Q: What does r2SCAN give for SrCa₂Te₃ (space group #71)?
A: The volume is 34.2 Å³ per atom.

Q: What does r2SCAN give for AlB2-type MgB₂?
A: The volume is 9.5 Å³ per atom.
Measurements on it find a volume of 9.68 Å³/atom (diffraction).

Task: estimate the PBEsol result for SrPtSb-type BaPtAs.
Answer: volume 25.2 Å³ per atom

Task: estimate the PET-MAD-S 1.6 (machine-learned potential) result for LuInW₂O₈ (space group #164).
Answer: volume 18.8 Å³ per atom

Q: What does MACE-MPA-0 (machine-learned potential) give for BaMgO₂ (space group #129)?
A: The volume is 15.8 Å³ per atom.

Task: estimate the LDA result for Ca₂SiTe₄ (space group #121).
Answer: volume 36.4 Å³ per atom

Q: What does PET-MAD-S 1.6 (machine-learned potential) give for NaIn₂GaF₆ (space group #225)?
A: The volume is 14.9 Å³ per atom.

Q: What does rSCAN give for cubic Mg₂Si (-1.5% biaxial strain in the (110) plane)?
A: The volume is 20.5 Å³ per atom.
Measurements on unstrained Mg2Si (Fm-3m) find a volume of 21.22 Å³/atom (diffraction).